{"formula": "A15 trimolybdenum silicide", "xc": "LDA", "atomic volume [Å³ per atom]": 14, "measured": "volume 14.64 Å³/atom (diffraction)"}